First-principles data

With PBEsol, we obtain for trigonal Sr3Fe3Si2NbO14 (P321) (magnetic configuration: parallel) (remark: doubtful: differences from other cells or methods may come from unequal k-meshes, smearings or other settings) a largest spin moment on one atom of 3.549 μB. In the lab, Sr3Fe3Si2NbO14 (P321) shows an ordered moment of 3.87 μB (for Fe, 1.8 K, neutron powder diffraction).
Calculations on NiOF3 (C2/m) with HSE06 (remark: doubtful: the run may have ended in a false, metastable or unconverged electronic or spin state) yield a largest spin moment on one atom of 1.176 μB.
With PBE+U, we obtain for tetragonal Eu2AgGa7 (P-4m2) a largest spin moment on one atom of 6.730 μB.
With PBEsol, we obtain for orthorhombic MnSn2TaO8 (Cmm2) a largest spin moment on one atom of 3.341 μB and an energy relative to the Cmmm order of 9.946 meV/atom.
Calculations on NiNbO3 (R-3c) with HSE06 yield a largest spin moment on one atom of 1.468 μB.
Calculations on monoclinic Rb2PuO2Cl4 (C2/m) ((001) in-plane biaxial strain of +2.4%) with mBEEF yield a largest spin moment on one atom of 2.101 μB, an energy relative to the unstrained cell of 1.781 meV/atom and a mean in-plane stress, positive in tension of 0.518 GPa.
With TASK, we obtain for TlMnF3 (Pm-3m) a largest spin moment on one atom of 4.674 μB. Experimentally, TlMnF3 (Pm-3m) has an ordered moment of 4.9 μB (cubic perovskite, for Mn, 4.2 K, neutron diffraction).
Calculations on cubic CrRh2S4 (Fd-3m) with LDA yield a largest spin moment on one atom of 2.135 μB.
With HSE06, we obtain for tetragonal BeMnTe2 (I-42d) (remark: not the ground state) a largest spin moment on one atom of 4.517 μB.
With PBEsol, we obtain for AgFeS2 (I-4) a largest spin moment on one atom of 2.841 μB.
Calculations on orthorhombic In2CuVS4 (Amm2) with HSEsol yield a largest spin moment on one atom of 1.986 μB.
Calculations on tetragonal Np2S5 (P4_2/nmc) with HSE06 (remark: doubtful: the k-mesh, or the interpolation on it, may be too coarse) yield a largest spin moment on one atom of 2.925 μB.
With SCAN, we obtain for Ag2CuF4 (Cmce) a largest spin moment on one atom of 0.741 μB.
With HSE06, we obtain for Rb2VCl2Br4 (I4/mmm) (spins parallel) a largest spin moment on one atom of 1.049 μB.
With SCAN+rVV10, we obtain for monoclinic Sr2V3O8 (C2/m) a largest spin moment on one atom of 1.037 μB.
With PBEsol, we obtain for rhombohedral TiRhCoGe (R3m) ((0001) in-plane biaxial strain of +0.8%) a largest spin moment on one atom of 1.170 μB, an energy relative to the unstrained cell of 1.666 meV/atom and a mean in-plane stress, positive in tension of 2.801 GPa.
Calculations on VO2(R) (90° spiral spin structure) with PBEsol yield a largest spin moment on one atom of 0.679 μB, an energy relative to the parallel start of 47.25 meV per V atom and a density of states within about 0.4 eV of the Fermi level of 0.731 states/eV per atom.
With TASK, we obtain for rhombohedral FeI3 (R-3) a largest spin moment on one atom of 3.926 μB.
Calculations on cubic RbFeCl3 (Pm-3m) (uniaxial [001] strain of -1.5%) with PBEsol yield a largest spin moment on one atom of 3.214 μB, an energy relative to the unstrained cell of 0.847 meV/atom and a uniaxial stress, positive in tension of -0.859 GPa. In the lab, unstrained RbFeCl3 (P63/mmc) shows an ordered moment of 2 μB (for Fe, 1.6 K, neutron powder diffraction).
Calculations on RbPrO2 (R-3m) with HSE06 yield a largest spin moment on one atom of 1.918 μB.
Calculations on tetragonal GdAgOSe (P4/nmm) with r2SCAN yield a largest spin moment on one atom of 6.753 μB.
With HSE03, we obtain for tetragonal EuZnSbF (P4/nmm) a largest spin moment on one atom of 6.716 μB.
Calculations on YV2O6 (P-31m) with LDA yield a largest spin moment on one atom of 0.428 μB.
Calculations on cubic C4H12Br4FeP (F-43m) ((001) in-plane biaxial strain of +1%) with rVV10 yield a largest spin moment on one atom of 3.676 μB, an energy relative to the unstrained cell of 0.173 meV/atom and a mean in-plane stress, positive in tension of 0.190 GPa.